V_N× (next to 4 Hf and 2 Ti) in HfTi2N3 (space group I4/mmm) (supercell of 30 atoms) was studied in DFT (PBEsol), where its mean outward relaxation of the nearest neighbours around the defect equals 0.030 Å and its largest displacement magnitude among host-lattice atoms equals 0.050 Å. Within PBE0@PBE, Sb4S3Se3 (space group Pmc21) is found to have a calculated lowest direct bandgap of 2.046 eV. When Sb4S3Se3 (alloy, Pnma) is measured, the band gap is 1.33 eV (nanostructure, optical absorption). Within PBEsol+SOC, a (111) film of AuGa2 (about 7 Å thick) is found to have a density of states within about 0.2 eV of the Fermi energy of 0.422 states/eV per atom. the InCu3O2(0001) surface (space group R-3m) (6.5 Å slab) was studied in DFT (PBE), where its ionisation energy equals 4.67 eV. Within PBE+D3, the Al2PAs(11-20) surface (space group R3m) (11.9 Å slab) is found to have a conduction band minimum below the vacuum level of 4.36 eV. Within DFT (PBE), the (11-20) surface of Ga3AsSb2 (space group P3m1) (8.6 Å film) is found to have a conduction band minimum below the vacuum level of 3.98 eV. CdCl2-type cadmium bromide was studied in PET-MAD-S 1.6+D3(BJ) (machine-learned potential), where its ΔE_f equals -1.24 eV/atom. In the lab, it shows a formation enthalpy of -316.2 kJ/mol (C19, 298.15 K). Within DFT (r2SCAN), the wurtzite gallium arsenide(11-20) surface (12.0 Å slab) is found to have a specific surface energy of 0.63 J/m². When GaAs (F-43m) is measured, the surface energy is 0.87 J/m² ((110) face, fracture energy, fracture experiments). A (110) thin film of AuCu (≈10 Å thick, Au → Ni substitution at the outermost Au sites) was studied in DFT (PBEsol), where its avg. NN distance r_NN equals 2.518 Å and its distance from a substituent to the closest unsubstituted atom of the slab equals 2.421 Å. the Co2NiSi6(11-20) surface (space group P-3m1) (7.5 Å slab) was studied in DFT (PBEsol), where its electron work function equals 4.91 eV. A freestanding sheet of 2H-WSSe (1L) was studied in r²SCAN+D3(BJ), where its average electron effective mass equals 0.33 m0. Within DFT (PBEsol), the Pb2SnCd2S5(11-20) surface (space group R3m) (8.0 Å slab) is found to have an avg. NN distance r_NN of 2.583 Å, an extent of the slab's atomic coordinates along the surface normal of 6.702 Å and a min. internuclear distance of 2.496 Å. Within hybrid DFT (HSE06), In2GaP3 (space group P3m1) is found to have a calculated largest eigenvalue gap in the neighborhood of the Fermi level of 1.475 eV and a calculated gap between the highest occupied and lowest unoccupied levels of 1.475 eV. the CoCdAs(100) surface (space group P4/nmm) (8.0 Å slab) was studied in DFT (PBE), where its density of states within about 0.2 eV of the Fermi energy equals 0.597 states/eV per atom and its largest local spin magnetic moment μ_spin equals 0.000 μ_B. Within DFT (r2SCAN), the (100) surface of NiAl (space group C2/m) (10.7 Å film) is found to have a specific surface energy of 2.12 J/m². Li_i× in Cd5ZnS3Se3 (space group P3m1) (48-atom cell, chemical potentials of the pure elements) was studied in PBE+D3(BJ) (remark: doubtful: it includes the strain energy of another functional's geometry), where its formation energy equals -0.39 eV. Within DFT (PBEsol), the In2PBi(11-20) surface (space group R3m) (8.8 Å slab) is found to have an ionisation energy of 4.55 eV. PdPtNi2Ge2Si2 (space group Pm) was studied in PET-OMat-S (machine-learned potential), where its Hill-averaged shear modulus G_H equals 50.72 GPa, its polycrystalline Young's modulus (Hill) equals 136.0 GPa, its highest phonon frequency at q = 0 for the cell used in the calculation equals 337.8 cm-1 and its energy of mixing ΔE_mix (reference states: PdNiGeSi and PtNiGeSi, both in space group Pmn21) equals 0.482 meV/atom. the HfTiGe2Si2(100) surface (space group C2) (4.4 Å slab) was studied in RPBE (remark: doubtful), where its density of states within about 0.2 eV of the Fermi energy equals 0.329 states/eV per atom. Within DFT (r2SCAN), the (110) surface of CsTlClI (space group P4mm) (10.2 Å film) (remark: doubtful: it includes the strain energy of another functional's geometry) is found to have a specific surface energy of 0.09 J/m². The (11-20) surface of C3Si (space group R3m) (8.5 Å film) was studied in PW91, where its electron work function equals 4.86 eV. Nb_Al× (next to 8 Al, 3 Nb and 1 Ta) in TaNbAl6 (space group C2/m) (24-atom cell, chemical potentials of the pure elements) was studied in DFT (PBE) (remark: doubtful: it includes the strain energy of another functional's geometry), where its formation energy equals 1.89 eV. A freestanding sheet of HfTi2ZrSe7Te was studied in MACE-MPA-0 (machine-learned potential), where its mixing energy relative to isostructural Hf3ZrSe7Te and Ti3ZrSe7Te sheets equals 5.655 meV/atom. the HfPtGe2(100) surface (space group Pmn21) (3.8 Å slab) was studied in DFT (PBE) (remark: doubtful: it includes the strain energy of another functional's geometry), where its specific surface energy equals 1.14 J/m².